Calculated properties

NbTaW4 (Cmmm, No. 65); LAK; D(E) averaged from about 0.2 eV below to about 0.2 eV above EF: 0.418 states/eV per atom
Al4SnSb (P4/mmm, No. 123); GGA-PBEsol; D(E) averaged from about 0.2 eV below to about 0.2 eV above EF: 0.460 states/eV per atom; Drude plasma energy ħω_p averaged over directions: 7.862 eV; ab-plane unscreened plasma frequency: 6.996 eV; ωp ∥ c: 9.358 eV; ⟨ρλ⟩ (orientational average): 8.884 10⁻¹⁶ Ω m²; ρ0λ within the basal plane: 10.55 10⁻¹⁶ Ω m²
NaBaTi2O6 (P4/mmm, No. 123); BEEF-vdW; D(E) averaged from about 0.2 eV below to about 0.2 eV above EF: 0.524 states/eV per atom
TiSe2 (I4_1/amd, No. 141); SOGGA; D(E) averaged from about 0.2 eV below to about 0.2 eV above EF: 0.451 states/eV per atom
Hf4NiAl (I422, No. 97); r²SCAN; D(E) averaged from about 0.2 eV below to about 0.2 eV above EF: 1.064 states/eV per atom; isotropic shear modulus μ (Hill approximation): 25.25 GPa; Young's modulus E in the Hill approximation: 70.96 GPa; elastic stiffness constant C11: 172.9 GPa; elastic stiffness constant C12: 104.3 GPa; elastic stiffness constant C13: 107.8 GPa
BaAg2Pb2 (I4/mmm, No. 139); LDA+SOC; D(E) averaged from about 0.2 eV below to about 0.2 eV above EF: 0.388 states/eV per atom
VSb2 (I4/mcm, No. 140), ε_biax = -3% in the (110) plane, all other strains zero; WC; D(E) averaged from about 0.2 eV below to about 0.2 eV above EF: 0.782 states/eV per atom
HfV2B6 (P6/mmm, No. 191); LDA; D(E) averaged from about 0.2 eV below to about 0.2 eV above EF: 0.357 states/eV per atom
VZn3 (P63/mmc); PBEsol+SOC; D(E) averaged from about 0.2 eV below to about 0.2 eV above EF: 0.553 states/eV per atom; highest spin magnetic moment among all atomic sites: 0.821 μ_B; max. abs. orbital moment on a single atom: 0.012 μ_B
In3Al2N2As3 (R3m, No. 160); r²SCAN; D(E) averaged from about 0.2 eV below to about 0.2 eV above EF: 0.066 states/eV per atom
BaLaV2O5 (P4/mmm); GGA-PBEsol; D(E) averaged from about 0.2 eV below to about 0.2 eV above EF: 0.620 states/eV per atom; spin polarization around the Fermi energy: 33.72 %; highest spin magnetic moment among all atomic sites: 0.404 μ_B
MgPd2Sn (Fm-3m); PBEsol+D3(BJ)-ATM; D(E) averaged from about 0.2 eV below to about 0.2 eV above EF: 0.342 states/eV per atom; mean magnitude of the group velocity on the Fermi surface: 9.903 10⁵ m/s
ScHfRuFe (F-43m, No. 216); AM05+SOC; D(E) averaged from about 0.2 eV below to about 0.2 eV above EF: 0.963 states/eV per atom
Cr3N (P-6m2, No. 187); WC; D(E) averaged from about 0.2 eV below to about 0.2 eV above EF: 1.245 states/eV per atom; mean magnitude of the group velocity on the Fermi surface: 1.986 10⁵ m/s; spin polarization around the Fermi energy: -7.84 %; highest spin magnetic moment among all atomic sites: 0.444 μ_B
Y3Au2Ag (P4/mmm, No. 123); GGA-PBEsol; D(E) averaged from about 0.2 eV below to about 0.2 eV above EF: 0.610 states/eV per atom; Drude plasma energy ħω_p averaged over directions: 5.021 eV; ab-plane unscreened plasma frequency: 5.127 eV; ωp ∥ c: 4.803 eV; ⟨ρλ⟩ (orientational average): 12.45 10⁻¹⁶ Ω m²; ρ0λ within the basal plane: 11.98 10⁻¹⁶ Ω m²
Ni2CuIn (Pmmm, No. 47); MS-B86bl; D(E) averaged from about 0.2 eV below to about 0.2 eV above EF: 0.458 states/eV per atom; mean magnitude of the group velocity on the Fermi surface: 4.735 10⁵ m/s; total energy with respect to the I4/mmm structure: 51.25 meV/atom
Ag2ZnIn (Cmmm, No. 65); LDA; D(E) averaged from about 0.2 eV below to about 0.2 eV above EF: 0.275 states/eV per atom; mean magnitude of the group velocity on the Fermi surface: 10.59 10⁵ m/s
MgTaCo2 (P4/mmm), -0.8% biaxial strain in the (001) plane; HISS; D(E) averaged from about 0.2 eV below to about 0.2 eV above EF: 0.359 states/eV per atom; spin polarization around the Fermi energy: -12.84 %; highest spin magnetic moment among all atomic sites: 1.708 μ_B
Ru3Pt2Ni (P4/mmm, No. 123), ε_biax = +1.5% in the (100) plane, all other strains zero; HSE06; D(E) averaged from about 0.2 eV below to about 0.2 eV above EF: 0.924 states/eV per atom; ΔE vs. the undeformed cell: 12.69 meV/atom; average in-plane stress (tensile positive): 9.559 GPa
IrGaAl2 (Cmcm); LDA; D(E) averaged from about 0.2 eV below to about 0.2 eV above EF: 0.265 states/eV per atom
Mn2FeGe (P4/mmm, No. 123); vdW-DF-cx; D(E) averaged from about 0.2 eV below to about 0.2 eV above EF: 0.682 states/eV per atom; mean magnitude of the group velocity on the Fermi surface: 2.210 10⁵ m/s; spin polarization around the Fermi energy: 24.53 %; highest spin magnetic moment among all atomic sites: 2.012 μ_B
Pt (Cmcm, No. 63); GGA-PBEsol; D(E) averaged from about 0.2 eV below to about 0.2 eV above EF: 1.782 states/eV per atom; mean magnitude of the group velocity on the Fermi surface: 3.932 10⁵ m/s
NbWTa2Si4 (Pmm2); LDA; D(E) averaged from about 0.2 eV below to about 0.2 eV above EF: 0.483 states/eV per atom
Re5Ga (Cmmm), +3% biaxial strain in the (100) plane; GGA-PBEsol; D(E) averaged from about 0.2 eV below to about 0.2 eV above EF: 1.047 states/eV per atom; ΔE vs. the undeformed cell: 28.22 meV/atom; average in-plane stress (tensile positive): 9.422 GPa
GePb5C2 (Pmm2, No. 25); r²SCAN (remark: doubtful); D(E) averaged from about 0.2 eV below to about 0.2 eV above EF: 0.316 states/eV per atom
NiSi (I4_1/amd, No. 141); HSE06; D(E) averaged from about 0.2 eV below to about 0.2 eV above EF: 0.344 states/eV per atom; mean magnitude of the group velocity on the Fermi surface: 5.339 10⁵ m/s
C16 Al2Cu; r²SCAN; D(E) averaged from about 0.2 eV below to about 0.2 eV above EF: 0.317 states/eV per atom; isotropic shear modulus μ (Hill approximation): 43.84 GPa; Young's modulus E in the Hill approximation: 116.6 GPa; elastic stiffness constant C11: 189.1 GPa; elastic stiffness constant C12: 85.73 GPa; elastic stiffness constant C13: 68.71 GPa; vs experiment: shear modulus 41.4 GPa (4.2 K, ultrasonic pulse-echo), Young's modulus 110 GPa
BaMg3 (Pmmm, No. 47); LDA+SOC; D(E) averaged from about 0.2 eV below to about 0.2 eV above EF: 0.802 states/eV per atom
LaRhAl4Si2 (P4/mmm), on the lattice of SrRhAl4Si2; LDA; D(E) averaged from about 0.2 eV below to about 0.2 eV above EF: 0.311 states/eV per atom
TaVMoP3 (Cm, No. 8); HSE06; D(E) averaged from about 0.2 eV below to about 0.2 eV above EF: 0.355 states/eV per atom
SrGe2 (I4_1/amd, No. 141); r²SCAN; D(E) averaged from about 0.2 eV below to about 0.2 eV above EF: 0.351 states/eV per atom; Drude plasma energy ħω_p averaged over directions: 3.568 eV; ab-plane unscreened plasma frequency: 3.916 eV; ωp ∥ c: 2.744 eV; ⟨ρλ⟩ (orientational average): 23.69 10⁻¹⁶ Ω m²; ρ0λ within the basal plane: 20.14 10⁻¹⁶ Ω m²
Heusler NbRu2Al, +1% isotropic strain within the (001) plane; r2SCAN+D3(BJ); D(E) averaged from about 0.2 eV below to about 0.2 eV above EF: 0.046 states/eV per atom; ΔE vs. the undeformed cell: 4.424 meV/atom; average in-plane stress (tensile positive): 4.877 GPa